| formula | symmetry | system | functional | result | expt. |
|---|---|---|---|---|---|
| InSc2N3 | P-3m1 | - | DFT (PBEsol) | density 5.880 g/cm³; mean distance to the nearest neighbour 2.246 Å; lattice constant a 3.218 Å; lattice constant c 7.769 Å; mean distance from the In site to its 6 nearest neighbours 2.308 Å | - |
| TiO | Fm-3m | - | DFT (PBE) | density 5.391 g/cm³; mean distance to the nearest neighbour 2.143 Å; lattice constant a 4.285 Å; mean distance from the Ti site to its 6 nearest neighbours 2.143 Å | density = 4.95 g/cm³ (fcc), a = 4.18 Å (face-centred cubic) |
| PbSiI6 | C2 | - | PBE+D3(BJ) | density 5.282 g/cm³; mean distance to the nearest neighbour 2.754 Å; lattice constant a 7.412 Å; lattice constant b 12.96 Å; lattice constant c 6.957 Å; β of the conventional cell 110.3 ° | - |
| Mg2FeVO6 | P4/mmm | - | DFT (PBEsol) | density 4.117 g/cm³; mean distance to the nearest neighbour 1.965 Å; lattice constant a 3.713 Å; lattice constant c 7.356 Å; mean distance from the Mg site to its 12 nearest neighbours 2.626 Å | - |
| DyTaO4 | P2/c | - | DFT (PBE) | density 8.889 g/cm³; mean distance to the nearest neighbour 1.991 Å; lattice constant a 5.163 Å; lattice constant b 5.556 Å; lattice constant c 5.341 Å; β of the conventional cell 96.44 ° | a = 5.129 Å (300 K, synchrotron powder XRD, on the paper's own axes) |
| ZrTi2N2O | I4mm | - | DFT (PBEsol) | density 6.197 g/cm³; mean distance to the nearest neighbour 2.103 Å; lattice constant a 3.092 Å; lattice constant c 12.95 Å; mean distance from the Zr site to its 6 nearest neighbours 2.199 Å | - |
| bcc Au | - | - | DFT (PBE) | density 18.15 g/cm³; mean distance to the nearest neighbour 2.861 Å; lattice constant a 3.303 Å; mean distance from the Au site to its 8 nearest neighbours 2.861 Å | Au (Fm-3m): density = 19.3 g/cm³ (pure) |
| ZrSiC2 | P3m1 | P3m1 order with 38% unlike pairs | DFT (PBEsol) | density 4.510 g/cm³; mean distance to the nearest neighbour 1.970 Å; lattice constant a 3.322 Å; lattice constant c 22.09 Å | - |
| InGa3Sb3As | P3m1 | - | DFT (PBE) | density 5.283 g/cm³; mean distance to the nearest neighbour 2.650 Å; lattice constant a 4.376 Å; lattice constant c 14.48 Å; mean distance from the Sb site to its 4 nearest neighbours 2.726 Å | - |
| Hg3S2Se | P3m1 | - | DFT (r2SCAN) | density 7.585 g/cm³; mean distance to the nearest neighbour 2.581 Å; lattice constant a 4.249 Å; lattice constant c 10.43 Å; mean distance from the Hg site to its 4 nearest neighbours 2.605 Å | - |
| LiAuRe2O8 | I-4 | - | DFT (PBEsol) | density 7.412 g/cm³; mean distance to the nearest neighbour 1.842 Å; lattice constant a 5.403 Å; lattice constant c 10.81 Å; mean distance from the Li site to its 8 nearest neighbours 2.486 Å | - |
| TiF2 | Fm-3m | - | DFT (PBEsol) | density 4.306 g/cm³; mean distance to the nearest neighbour 2.207 Å; lattice constant a 5.098 Å; mean distance from the F site to its 10 nearest neighbours 2.412 Å | a = 5.155 Å (fluorite, 298 K, X-ray powder diffraction); TiF2 (phase not stated): density = 3.79 g/cm³ (powder, 298 K) |
| KTlAl2Cl8 | Cmmm | - | DFT (PBEsol) | density 3.151 g/cm³; mean distance to the nearest neighbour 2.505 Å; lattice constant a 8.966 Å; lattice constant b 8.969 Å; lattice constant c 7.615 Å; mean distance from the Cl site to its first shell of neighbours 2.319 Å | - |
| Se | C2/m | - | DFT (PBE) | density 5.664 g/cm³; mean distance to the nearest neighbour 2.676 Å; lattice constant a 6.940 Å; lattice constant b 3.869 Å; β of the conventional cell 91.87 °; mean distance from the Se site to its 6 nearest neighbours 2.864 Å | Se (phase not stated): density = 4.79 g/cm³ (at STP) |
| spinel HgCr2S4 | - | - | DFT (r2SCAN) | density 5.266 g/cm³; mean distance to the nearest neighbour 2.434 Å; lattice constant a 10.30 Å; mean distance from the Hg site to its 4 nearest neighbours 2.515 Å | density = 5.32 g/cm³ (spinel), a = 10.237 Å (spinel) |
| AlTaO4 | I41md | - | DFT (PBE) | density 7.098 g/cm³; mean distance to the nearest neighbour 1.919 Å; lattice constant a 6.534 Å; lattice constant c 5.960 Å; shortest distance from Al to another atom 1.901 Å | AlTaO4 (alumotantite, Pbcn): density = 7.47 g/cm³ |